Experiment gives Ni3Fe (Pm-3m) a saturation moment per atom of 1.183 μB (magnetic induction). We ran r2SCAN on awaruite (Ni3Fe) and found that its magnetic moment is 1.33 μB per atom.
We ran LDA on the BiMnSe3 (100) surface in P21/m (film 12.0 angstroms in thickness) and found that its magnetic moment is 0.73 μB per atom.
We ran LDA on an atomically thin sheet of MoTlOI4 in C2 (number of layers: 3) (remark: not the ground state) and found that its magnetic moment is 0.12 μB per atom.
We ran PBEsol on the (11-20) surface plane of VO (vanadium monoxide) in R-3m (film 5.3 angstroms in thickness) and found that its magnetic moment is 0.13 μB per atom.